Computed values

formula; space group; system; functional; remark; result; observed
monoclinic Y2ScInN4; C2/m; -; DFT-LDA; -; calculated smallest direct gap 1.337 eV; -
rhombohedral BaTiO3; R3m; under uniaxial strain of -1.2% in the [1-100] direction; rigid-ion Morse (force field); doubtful; "energy relative to the unstrained cell 1.419 meV/atom; uniaxial stress, positive in tension -2.899 GPa"; -
tetragonal Ba3ZrNb2O9; P4/mmm; -; DFT (PBEsol); -; density of states within about 0.4 eV of the Fermi level 0.179 states/eV per atom; -
PtCu2; Immm; -; PET-OMat-S (machine-learned potential); -; volume 13.2 Å³ per atom; -
GeZrO3; P4mm; -; HSE06@PBE; -; calculated band gap 2.45 eV; -
orthorhombic RuW2NbO8; Cmmm; under uniaxial strain of +1.5% in the [001] direction; PET-OMAD-S (machine-learned potential); -; "energy relative to the unstrained cell 2.099 meV/atom; uniaxial stress, positive in tension 3.850 GPa"; -
wurtzite AlSb; P6_3mc; (0001) plane strained biaxially by +1%; DFT (PBE); -; "lattice constant a 4.438 Å; lattice constant c 7.202 Å; density 4.021 g/cm³; mean distance to the nearest neighbour 2.709 Å; shortest distance from Sb to its first shell of neighbours 2.709 Å; longest distance from Sb to its first shell of neighbours 2.713 Å"; unstrained AlSb (F-43m): density 4.26 g/cm³ (300 K)
3R-MoS2; -; -; GFN1-xTB (tight binding); doubtful: it relaxed to a cell whose proportions differ from the given one's by over 8%; volume 17.8 Å³ per atom; volume 17.73 Å³/atom (diffraction)
trigonal MgCdZn2O4; P3m1; (11-20) plane strained biaxially by +0.75%; DFT (PBE); -; strain normal to the (11-20) plane -0.784 %; -
Mo2S2SeTe; P3m1; +1% biaxial strain in the (0001) plane; DFT-LDA; -; volume 19.7 Å³ per atom; -
rock-salt YSb; Fm-3m; at 3 GPa; DFT (PBE); -; volume 28.4 Å³ per atom; YSb (Fm-3m) at ambient pressure: volume 29.28 Å³/atom (diffraction)
monoclinic InGaAl6N8; Pm; under uniaxial strain of +1.2% in the [010] direction; HSE06@PBE; -; calculated band gap 3.82 eV; -
berlinite (AlPO4); P3121; +1.6% biaxial strain in the (0001) plane; PBE0@PBE; -; calculated band gap 8.30 eV; unstrained AlPO4 (phase not stated): optical gap 8.1 eV
cubic KAl2Ga; F-43m; -; DFT (PBEsol); doubtful; "Poisson's ratio (Hill average) 0.418; transverse speed of sound in a polycrystal 1.454 km/s; elastic Debye temperature 177.2 K"; -
galena (PbS); Fm-3m; +1.5% uniaxial strain along [001]; DFT-LDA; -; volume 25.4 Å³ per atom; unstrained PbS (Fm-3m): volume 26.15 Å³/atom (diffraction)
cubic LiMgF3; Pm-3m; -; r2SCAN meta-GGA; -; "lowest optical phonon at the zone centre (negative if imaginary) -236.7 cm⁻¹; mean electronic relative permittivity 2.238; long-wavelength refractive index (mean over directions) 1.496; birefringence (extraordinary less ordinary index) 0.000"; -
tetragonal MnFeCo6; P4/mmm; -; DFT (PBEsol); doubtful; net moment 1.19 μB per atom; -
GaAlPSb; R3m; -2.25% biaxial strain in the (0001) plane; rSCAN; doubtful: the average over energy may be far from the value at the Fermi level itself, and can even change the other way; density of states within about 0.2 eV of the Fermi level 0.014 states/eV per atom; -
trigonal Ga5AlN6; P31m; +1.5% biaxial strain in (0001), no Poisson relaxation; DFT (PBE); -; "lowest optical phonon at the zone centre (negative if imaginary) 145.2 cm⁻¹; mean electronic relative permittivity 5.857; long-wavelength refractive index (mean over directions) 2.420"; -
CdI2-type HfSe2; -; (0001) plane strained biaxially by -4.5%; MACE-MPA-0+D3(BJ) (machine-learned potential); -; "energy relative to the unstrained cell 42.39 meV/atom; mean in-plane stress, positive in tension -6.902 GPa"; -
orthorhombic ordered Ga0.25Al0.75As; Amm2; (100) plane strained biaxially by +1.2%; PET-MAD-S 1.6 (machine-learned potential); -; volume 23.3 Å³ per atom; -
AuO2; P42/mnm; -; DFT (PBEsol); doubtful: it includes the strain energy of another functional's geometry; energy relative to the Cmcm structure -118.7 meV/atom; -
trigonal CdHgZn2Se4; P3m1; (0001) plane strained biaxially by +2%; DFT (PBEsol); -; strain normal to the (0001) plane -1.468 %; -
orthorhombic Ta2VSi6; C222; -; DFT (PBEsol); -; energy of formation -0.57 eV per atom; -